With PBEsol, we obtain for CrSi2 [P6422] (+2.4% uniaxial strain along [0001]) an average Poisson strain of -0.502 %. Calculations on Sr₂FeVO₆ [P4/mmm, tetragonal] with PW91 yield a calculated band gap of 0.00 eV. Calculations on In₃GaAl₂N₆ [P3m1, trigonal] with LDA (remark: doubtful: the gap is so narrow that the bands may be inverted) yield a me* of 0.10 mₑ. When Ag (P63/mmc) is measured, the volume is 17.81 Å³/atom (diffraction). With GFN1-xTB (tight binding), we obtain for 2H-silver a mean atomic volume of 18.9 Å^3/atom. Calculations on BaSnS2 [P21/c] with r2SCAN yield a hole eff. mass (directional harmonic avg.) of 0.510 mₑ. As measured, Cu6Sn5 (C2/c) has a band gap of 0 eV (metallic, no gap). With r2SCAN, we obtain for monoclinic Cu₆Sn₅ a calculated band gap of 0.00 eV. Calculations on a sheet of MoTe2 (+1.2% uniaxial strain along a shortest lattice vector) with PBEsol yield a strain energy per atom of 1.193 meV/atom and a 2D uniaxial stress σ (positive in tension) of 0.995 N/m. Measurements on KMgF3 (Pm-3m) find a volume of 12.70 Å³/atom (diffraction). Calculations on cubic perovskite potassium magnesium fluoride with PBEsol yield a mean atomic volume of 12.7 Å^3/atom. Calculations on VSbO₅ [Amm2, orthorhombic] (sheared by +6.75% between the [001] and [010] axes) with HSEsol yield a calculated Eg^dir of 2.497 eV. With CHGNet 0.3.0 (machine-learned potential), we obtain for CrNbSe₂O₁₀ [P4, tetragonal] a mean atomic volume of 13.1 Å^3/atom. With PBE, we obtain for Mn₃Ni₆InGa₂ [P3̄m1, trigonal] (under biaxial strain of -1.2% in the (0001) plane) a length of lattice vector a of 4.104 Å, a unit cell dimension c of 10.37 Å, a density of 8.465 g/cc, an average nearest-neighbor distance of 2.486 Å, a shortest Mn–neighbor distance in the first coordination shell of 2.474 Å and a longest center-to-vertex distance in the Mn coordination polyhedron of 2.972 Å. With AM05, we obtain for Sr₂LaRuO₆ [R3̄, rhombohedral] a maximum spin magnetic moment on a single atom of 1.885 μB. With PET-MAD-S 1.6 (machine-learned potential), we obtain for TaGe [P6₃/mmc, hexagonal] a softest optical mode frequency at q = 0 (negative if unstable) of 15.74 cm⁻¹. With PBEsol, we obtain for ScAlSb2 [P4/mmm] a second-order elastic constant C13 of 32.65 GPa, a second-order elastic constant C33 of 118.5 GPa, a second-order elastic constant C44 of 10.41 GPa, a Poisson's ratio from the Hill-averaged bulk and shear moduli of 0.340, a longitudinal sound velocity vl (polycrystalline) of 4.283 km s⁻¹ and a transverse wave speed cT in a polycrystalline solid of 2.110 km s⁻¹. With LAK, we obtain for ordered Zr₀.₁₂₅Ti₀.₈₇₅Si [Pmmm, orthorhombic] (remark: doubtful: it includes the strain energy of another functional's geometry) a formation energy from the elements of -0.41 eV/atom. Calculations on CrMn₃Ge₄ [R3, rhombohedral] with r2SCAN (remark: doubtful: it includes the strain energy of another functional's geometry) yield a formation energy from the elements of -0.04 eV/atom. Calculations on ordered Mg₀.₅Zn₀.₅Se [R3m, rhombohedral] with GLLB-SC yield a me* of 0.16 mₑ. Calculations on Al5P3As2 [Imm2] with PET-OMAD-S+D3(BJ) (machine-learned potential) yield a mean atomic volume of 20.8 Å^3/atom. With LDA, we obtain for ZrSnHf₂Si₂O₁₂ [C2, monoclinic] (-1% [010] uniaxial strain) a strain energy per atom of 0.269 meV/atom and a uniaxial stress (tension positive) of -0.386 GPa. When V (Im-3m) at ambient pressure is measured, the volume is 13.85 Å³/atom (diffraction). Calculations on V [Im-3m] (at 1.5 GPa) with RPBE yield a mean atomic volume of 13.8 Å^3/atom. Calculations on Ti₂TaAlC₂ [P6₃/mmc, hexagonal] with PBEsol yield a length of lattice vector a of 3.089 Å, a unit cell dimension c of 18.51 Å, a density of 7.114 g/cc, an average nearest-neighbor distance of 2.233 Å, a shortest C–neighbor distance in the first coordination shell of 2.080 Å and a longest center-to-vertex distance in the C coordination polyhedron of 2.224 Å. Calculations on Cd₂PI [R3m, rhombohedral] with mBJ (remark: doubtful) yield a hole eff. mass (directional harmonic avg.) of 0.282 mₑ. With MACE-MPA-0 (machine-learned potential), we obtain for CoAl2 [Cmcm] (remark: doubtful: it relaxed to a cell whose proportions differ from the given one's by over 8%) a softest optical mode frequency at q = 0 (negative if unstable) of 91.50 cm⁻¹. Calculations on Nb4TaN5 [I4/mmm] with MACE-MPA-0 (machine-learned potential) yield a second-order elastic constant C44 of 41.35 GPa, a Poisson's ratio from the Hill-averaged bulk and shear moduli of 0.381, a longitudinal sound velocity vl (polycrystalline) of 6.648 km s⁻¹, a transverse wave speed cT in a polycrystalline solid of 2.911 km s⁻¹ and a θD^el of 439.3 K.